According to LDA, RhScSe in F-43m has a shear modulus (VRH average) of 41.20 GPa, an isotropic Young's modulus in the Voigt–Reuss–Hill (VRH) scheme of 112.3 GPa, an elastic constant C11 of 180.5 GPa, an elastic constant C12 of 113.8 GPa, an elastic constant C44 of 47.45 GPa and a νH of 0.362. According to PBEsol, Hf4Mg2CN in P-3m1 has an atomic volume of 17.4 Å³ per atom. According to r2SCAN, ZrNbSb in I4/mmm (+2% biaxial strain in the (100) plane) has a softest optical mode frequency at q = 0 (negative if unstable) of 81.41 cm^-1. At the PBEsol+SOC level, GaNiMo2 in F-43m (on the lattice of Fe2NiGa) shows a calculated band gap Eg of 0.00 eV. At the MS-B86bl level, InLa2CaN in P4/mmm shows an enthalpy of formation of -0.82 eV atom⁻¹. According to HSE06, TaV2C3 in P-6m2 has a calculated band gap Eg of 0.00 eV. According to PBEsol, HgMgAg2F6 in R-3 has an atomic volume of 13.6 Å³ per atom. According to PBEsol, Cu5Fe4 in I4/mmm has a density of states N(E) averaged over approximately EF ± 0.2 eV of 0.639 states/eV per atom, a spin polarisation near the Fermi level of -42.93 %, a shear modulus (VRH average) of 47.69 GPa, an isotropic Young's modulus in the Voigt–Reuss–Hill (VRH) scheme of 131.1 GPa, an elastic constant C11 of 228.9 GPa and an elastic constant C12 of 124.1 GPa. At the r2SCAN level, AlAsO4 in I-4 shows an atomic volume of 16.4 Å³ per atom. In the lab, AlAsO4 (P3121) shows a volume of 13.63 Å³/atom (293 K, diffraction). According to LDA, InGeI2Br in Cm has an enthalpy of formation of -0.73 eV atom⁻¹. At the HLE17 level, rocksalt BaO in Fm-3m (+2.4% uniaxial strain along [001], other dimensions held) shows a calculated band gap Eg of 3.21 eV. Measurements on unstrained BaO (Fm-3m) find a band gap of 3.9 eV. According to LDA, GaIrRuTi in F-43m has an atomic volume of 13.5 Å³ per atom. According to HSEsol, Ti4NbCo in P4/mmm has a net spin moment of 0.10 Bohr magnetons per atom. At the r2SCAN+rVV10 level, YLa2F3At6 in Cm shows a directionally averaged hole effective mass (harmonic mean) of 0.516 m0 and a ΔH_mix relative to LaFAt2 (R3m) and YFAt2 (R3m) of 3.955 meV per atom. At the r2SCAN level, AlCdAsSe in R3m shows an atomic volume of 25.4 Å³ per atom. At the optB86b-vdW level, Al2In3As2NP2 in Cm (remark: doubtful: it includes the strain energy of another functional's geometry) shows an enthalpy of formation of -0.34 eV atom⁻¹.